Simulation summary

[MACE-MPA-0 (machine-learned potential)] ordered CdS0.25Se0.75 [Pmmm]: Voigt–Reuss–Hill shear modulus = 27.41 GPa, E_VRH = 71.37 GPa
[SevenNet-0 (machine-learned potential)] PbTiBa2O6 [P4/mmm]: Voigt–Reuss–Hill shear modulus = 75.76 GPa, E_VRH = 187.3 GPa, c11 = 218.1 GPa, c12 = 65.19 GPa, c13 = 66.54 GPa, c33 = 232.4 GPa
[MACE-MPA-0 (machine-learned potential)] CrNaCs2F6 [Fm-3m]: Voigt–Reuss–Hill shear modulus = 18.86 GPa, E_VRH = 48.05 GPa, c11 = 52.88 GPa, c12 = 26.70 GPa, c44 = 24.09 GPa
[PET-OMAD-S+D3(BJ) (machine-learned potential)] Zn3SeTe2 [P3m1]: Voigt–Reuss–Hill shear modulus = 25.07 GPa, E_VRH = 65.75 GPa, c11 = 93.81 GPa, c12 = 46.35 GPa, c13 = 31.49 GPa, c33 = 116.7 GPa
[PET-OMat-S (machine-learned potential)] ordered Ta0.75Nb0.25Co2 [P3m1]: Voigt–Reuss–Hill shear modulus = 98.45 GPa, E_VRH = 255.5 GPa, c11 = 372.6 GPa, c12 = 138.9 GPa, c13 = 129.4 GPa, c33 = 352.6 GPa
[MACE-MPA-0 (machine-learned potential)] Al3Ir2Ti [P-3m1]: Voigt–Reuss–Hill shear modulus = 59.99 GPa, E_VRH = 158.2 GPa, c11 = 247.8 GPa, c12 = 97.89 GPa, c13 = 87.48 GPa, c33 = 265.8 GPa
[PET-OMat-S (machine-learned potential)] Sn3Sr4 [I-43d]: Voigt–Reuss–Hill shear modulus = 12.66 GPa, E_VRH = 33.41 GPa, c11 = 62.47 GPa, c12 = 15.03 GPa, c44 = 8.09 GPa
[MACE-MPA-0+D3(BJ) (machine-learned potential)] TaScBa2O6 [P4/mmm], ordered, space group P4/mmm, 67% unlike pairs: Voigt–Reuss–Hill shear modulus = 96.76 GPa, E_VRH = 239.2 GPa, highest Γ-point phonon frequency of the simulation cell = 796.7 cm-1, ΔE vs. Pmm2 order = -30.59 meV per atom, Poisson's ratio from the Hill-averaged bulk and shear moduli = 0.236, speed of sound (longitudinal, polycrystalline) = 6.324 km/s
[PET-MAD-S 1.6 (machine-learned potential)] Al2GaAs3 [I-4m2], in the unit cell of GaAl2P3: Voigt–Reuss–Hill shear modulus = 41.25 GPa, E_VRH = 110.1 GPa, c11 = 176.4 GPa, c12 = 61.45 GPa, c13 = 93.60 GPa, c33 = 144.4 GPa
[MACE-MPA-0 (machine-learned potential)] ZrMg2O4 [Imma]: Voigt–Reuss–Hill shear modulus = 69.02 GPa, E_VRH = 177.8 GPa, Poisson's ratio from the Hill-averaged bulk and shear moduli = 0.288, speed of sound (longitudinal, polycrystalline) = 7.654 km/s, polycrystalline transverse sound velocity = 4.177 km/s, θD^el = 602.1 K
[MACE-MPA-0+D3(BJ) (machine-learned potential)] ZrAl2SrO6 [P4/mmm]: Voigt–Reuss–Hill shear modulus = 133.8 GPa, E_VRH = 326.6 GPa, c11 = 345.5 GPa, c12 = 134.8 GPa, c13 = 103.0 GPa, c33 = 378.7 GPa
[SevenNet-l3i5 (machine-learned potential)] VZr2HfN4 [Pmm2]: Voigt–Reuss–Hill shear modulus = 106.7 GPa, E_VRH = 280.5 GPa, Poisson's ratio from the Hill-averaged bulk and shear moduli = 0.314, speed of sound (longitudinal, polycrystalline) = 6.788 km/s, polycrystalline transverse sound velocity = 3.532 km/s, θD^el = 523.5 K
[SevenNet-0 (machine-learned potential)] bcc Fe [Im-3m]: Voigt–Reuss–Hill shear modulus = 55.56 GPa, E_VRH = 139.7 GPa, c11 = 120.9 GPa, c12 = 83.15 GPa, c44 = 110.1 GPa, Poisson's ratio from the Hill-averaged bulk and shear moduli = 0.257; vs lab value: shear modulus = 80 GPa (average value for common material), Young's modulus = 206 GPa (commercially pure), C11 = 230 GPa (single crystal, 300 K), C12 = 140 GPa (α, 298 K), C44 = 116 GPa (α, 298 K), Poisson's ratio = 0.28 (α, bcc)
[r2SCAN] wurtzite HgTe [P63mc]: Voigt–Reuss–Hill shear modulus = 13.37 GPa, E_VRH = 36.06 GPa, c11 = 58.48 GPa, c12 = 33.73 GPa, c13 = 25.40 GPa, c33 = 70.81 GPa; vs lab value: HgTe (F-43m): shear modulus = 14.7 GPa, Young's modulus = 39.4 GPa (290 K, Hill average from single-crystal stiffnesses)
[PET-OMat-S (machine-learned potential)] AlInSc2N4 [Cm]: Voigt–Reuss–Hill shear modulus = 119.4 GPa, E_VRH = 296.7 GPa
[MACE-MPA-0 (machine-learned potential)] In2PSb [P-4m2]: Voigt–Reuss–Hill shear modulus = 19.05 GPa, E_VRH = 50.61 GPa, c11 = 80.03 GPa, c12 = 28.38 GPa, c13 = 40.88 GPa, c33 = 62.51 GPa
[SevenNet-0 (machine-learned potential)] ordered W0.5Mo0.5O2 [Pnc2] (remark: doubtful: it relaxed to a cell whose proportions differ from the given one's by over 8%): Voigt–Reuss–Hill shear modulus = 47.67 GPa, E_VRH = 130.4 GPa, Poisson's ratio from the Hill-averaged bulk and shear moduli = 0.368, speed of sound (longitudinal, polycrystalline) = 5.456 km/s, polycrystalline transverse sound velocity = 2.496 km/s, θD^el = 361.5 K
[MACE-MPA-0+D3(BJ) (machine-learned potential)] GaCu2ScO4 [P-3m1]: Voigt–Reuss–Hill shear modulus = 42.07 GPa, E_VRH = 114.0 GPa, c11 = 181.6 GPa, c12 = 71.65 GPa, c13 = 93.14 GPa, c33 = 368.0 GPa
[MACE-MPA-0 (machine-learned potential)] Sn2MgCdO6 [R3]: Voigt–Reuss–Hill shear modulus = 56.49 GPa, E_VRH = 148.6 GPa, c11 = 258.5 GPa, c12 = 120.7 GPa, c13 = 75.41 GPa, c33 = 181.8 GPa
[PET-OMAD-S (machine-learned potential)] GaLiTe2 [R-3m]: Voigt–Reuss–Hill shear modulus = 19.50 GPa, E_VRH = 49.84 GPa, c11 = 68.79 GPa, c12 = 31.07 GPa, c13 = 20.81 GPa, c33 = 57.45 GPa
[r2SCAN] NbN [I4_1md]: Voigt–Reuss–Hill shear modulus = 245.2 GPa, E_VRH = 590.2 GPa, c11 = 726.6 GPa, c12 = 151.6 GPa, c13 = 146.5 GPa; vs lab value: NbN (hexagonal epsilon, P63/mmc): shear modulus = 201 GPa (ceramic, 300 K, ultrasonic measurements); NbN (hexagonal): Young's modulus = 480 GPa
[PBEsol] wurtzite CdO [P6_3mc]: Voigt–Reuss–Hill shear modulus = 16.22 GPa, E_VRH = 46.24 GPa, c11 = 137.1 GPa, c12 = 105.3 GPa, c13 = 90.76 GPa, c33 = 103.7 GPa
[PET-OMat-S (machine-learned potential)] CoPdGeSi [Pm]: Voigt–Reuss–Hill shear modulus = 64.61 GPa, E_VRH = 169.9 GPa
[PBEsol] SnSi2 [P-3m1]: Voigt–Reuss–Hill shear modulus = 41.93 GPa, E_VRH = 104.4 GPa, c11 = 125.8 GPa, c12 = 41.42 GPa, c13 = 33.97 GPa, c33 = 145.5 GPa